Computed values

Ru₂PtPd₂Ni₃ (Pmm2) | PET-OMat-S (machine-learned potential) | lowest zone-center optical phonon frequency (negative if imaginary) 98.13 1/cm
MnNiAl (P6₃/mmc), -1% uniaxial strain along [1-100] | PBE | magnetization M 1.07 μB per atom
Mn₂PtPd (Pmmm), +3.6% uniaxial strain along [100] | PBE | maximum local spin moment 3.829 μB [expt.: unstrained Mn2PtPd (L1_0 (CuAu-I type), Pt/Pd disordered, P4/mmm): ordered moment 4.093 μB (for Mn, 296 K, neutron powder diffraction)]
WTi₃Si₄ (Pmm2), -1% biaxial strain in the (010) plane | PBEsol | unit-cell edge length a 2.942 Å | cell parameter along the b axis 8.179 Å | unit cell dimension c 4.766 Å | mass density 6.367 g/cm³ | average nearest-neighbour interatomic distance 2.612 Å | smallest first-neighbour distance of silicon 2.598 Å
GaAlNP (P3m1) | r2SCAN+rVV10 | elastic modulus C44 54.18 GPa
PbSnO₂, two-dimensional structure, -1.5% uniaxial strain along a shortest lattice vector | PBEsol (remark: doubtful) | CBM depth below vacuum 3.16 eV
c-Na₃SbS₄, at 1 GPa | PBEsol+D3(BJ) | harmonic average of the effective mass of holes over crystal directions 0.904 m_0
Sn5Si7 (P3m1), +0.8% biaxial strain in the (10-10) plane | PET-OMAD-S (machine-learned potential) | strain energy Es 1.123 meV/atom | mean in-plane stress (negative in compression) 0.873 GPa
KTlCl2 (P-3m1) | LDA | compression modulus 26 GPa
HfTiV₂O₈ (Cmm2), +2.4% uniaxial strain along [100], other dimensions held | PBE | average nearest-neighbour interatomic distance 1.908 Å | smallest first-neighbour distance of vanadium 1.805 Å | maximum distance from V to its first-shell neighbors 2.106 Å
CoCu₃Al₃ (R3m) | EAM (force field) (remark: doubtful: it relaxed to a cell whose proportions differ from the given one's by over 8%) | elastic modulus C44 24.95 GPa
Ru₂FeBi (Fm3̄m) | SevenNet-l3i5 (machine-learned potential) | vL (polycrystal) 3.681 km s⁻¹ | transverse sound velocity vt of the polycrystalline aggregate 0.609 km s⁻¹ | elastic-constant Debye temperature TD 82.26 K
Nb₂CuAl (Pmmm) | r2SCAN | unit-cell edge length a 2.830 Å | cell parameter along the b axis 4.017 Å | unit cell dimension c 5.538 Å | mass density 7.287 g/cm³ | average nearest-neighbour interatomic distance 2.747 Å | smallest first-neighbour distance of aluminum 2.769 Å
GeSe, sheet, +0.8% uniaxial strain along a shortest lattice vector | HSE06@PBE | calculated smallest valence-to-conduction band gap at the same k-point 1.246 eV
LaGaSc₂O₆ (R3), -3.6% biaxial strain in the (10-10) plane | PBE | harmonic average of the effective mass of holes over crystal directions 1.737 m_0 | mean in-plane stress (negative in compression) -9.303 GPa
PtPdNi₂Ge₄ (Pm), -1.5% uniaxial strain along [010] | PBEsol | atomic volume 14.6 Å^3/atom
Ga₂Al₂Sb₃As (Cm) | PBE | formation energy per atom -0.20 eV per atom
Sr₂Ga₃Al₅ (P2), -3.6% uniaxial strain along [001] | PBEsol | maximum distance from Ga to its first-shell neighbors 2.673 Å | avg. transverse strain εT 1.021 %
Tl₃AsS₃ (R3m), at 0.5 GPa | PBEsol | conduction-band effective mass 0.29 m_0
BAl₃As₄ (P4̄3m) | PET-OMat-S (machine-learned potential) | E − E(Amm2 ordering) -24.54 meV/atom
MgBe2N2 (P-3m1) | GW (G0W0@PBE) | calculated smallest valence-to-conduction band gap at the same k-point 6.834 eV
Cr3CN2 (Immm) | PET-OMat-S (machine-learned potential) | lowest zone-center optical phonon frequency (negative if imaginary) 41.47 1/cm
cubic diamond (C), at 9 GPa | r2SCAN | unit-cell edge length a 3.540 Å | mass density 3.595 g/cm³ | average nearest-neighbour interatomic distance 1.533 Å | smallest first-neighbour distance of carbon 1.533 Å | maximum distance from C to its first-shell neighbors 1.533 Å | dilatation ΔV/V -1.913 % [expt.: C (diamond, Fd-3m) at ambient pressure: a = 3.56 Å, density 3.5 g/cm³ (CVD)]
B₄NP₂As (Amm2), at 4 GPa | PBEsol | unit-cell edge length a 3.085 Å | cell parameter along the b axis 6.190 Å | unit cell dimension c 8.711 Å | mass density 3.876 g/cm³ | average nearest-neighbour interatomic distance 1.778 Å | smallest first-neighbour distance of arsenic 1.928 Å